First-principles data

When GeSc4Te7 (P-3m1, trigonal) is calculated with DFT (LDA), the average volume per atom is 27.7 Å³ per atom.

When ordered Ta0.5Nb0.5P (Imm2, orthorhombic) (biaxially strained by +2.4% in the (010) plane, cell otherwise fixed) is calculated with DFT-PBE, the lowest q = 0 optical phonon frequency ν_opt (minus sign if imaginary) is 147.5 1/cm.

As measured, InN (P63mc) has a C12 of 104 GPa (298 K). As measured, InN (P63mc) has a C11 of 225 GPa (film, grazing-incidence inelastic x-ray scattering), a C13 of 108 GPa (film, grazing-incidence inelastic x-ray scattering) and a C33 of 265 GPa (film, grazing-incidence inelastic x-ray scattering). When wurtzite indium mononitride (P6_3mc, hexagonal) is calculated with DFT-PBE (remark: doubtful), the Voigt–Reuss–Hill shear modulus is 47.64 GPa, the VRH-averaged elastic modulus E is 125.0 GPa, the C11 is 181.1 GPa, the C12 is 85.28 GPa, the C13 is 70.67 GPa and the C33 is 183.1 GPa.

We ran RPBE on ordered Sr0.5Ca0.5O (R-3m, rhombohedral) and found that its computed direct band gap is 3.682 eV.

When ordered SnSe0.4Te0.6 (R-3m, rhombohedral) (-2.4% strain applied along the [0001] axis) is calculated with DFT (LDA), the average volume per atom is 28.7 Å³ per atom.

When HfNbO4 (Pc) is calculated with RPBE (remark: doubtful: the average over energy may be far from the value at the Fermi level itself, and can even change the other way), the density of states within about 0.4 eV of the Fermi energy is 0.406 states/eV per atom.

As measured, Fe0.5Ni0.5 (alloy, Fm-3m) has a saturation moment per atom of 1.56 μB (single crystal, 300 K, disordered, volume magnetization). When tetrataenite (NiFe) is calculated with DFT-PBE, the magnetic moment is 1.62 μ_B/atom.

We ran DFT-PBEsol on SiGa (Fm-3m) and found that its heat of formation is 0.25 eV per atom.

When Cd2AsCl (P3m1, trigonal) (under biaxial strain of -1% in the (0001) plane) is calculated with DFT-PBE, the lattice parameter a is 4.459 Å, the unit cell dimension c is 7.144 Å, the volumetric mass density is 4.526 g/cm^3, the ⟨d_NN⟩ is 2.637 Å, the shortest Cd–neighbor distance in the first coordination shell is 2.568 Å and the distance from Cd to its farthest first-shell neighbor is 2.825 Å.

When ordered Sc0.75In0.25N (C2/c, monoclinic) is calculated with MACE-MPA-0 (machine-learned potential), the energy relative to the Fmmm ordering is -6.440 meV/atom.

When TaNbCN (P3m1, trigonal) is calculated with PET-OMAD-S (machine-learned potential), the K_0 is 235 GPa.

We ran DFT-PBE on Ba3TaTi2O9 (P4/mmm, tetragonal) (shear strain of +1.12% between the [100] and [001] directions) and found that its E_strain is 0.530 meV/atom and its tangential stress is 1.132 GPa.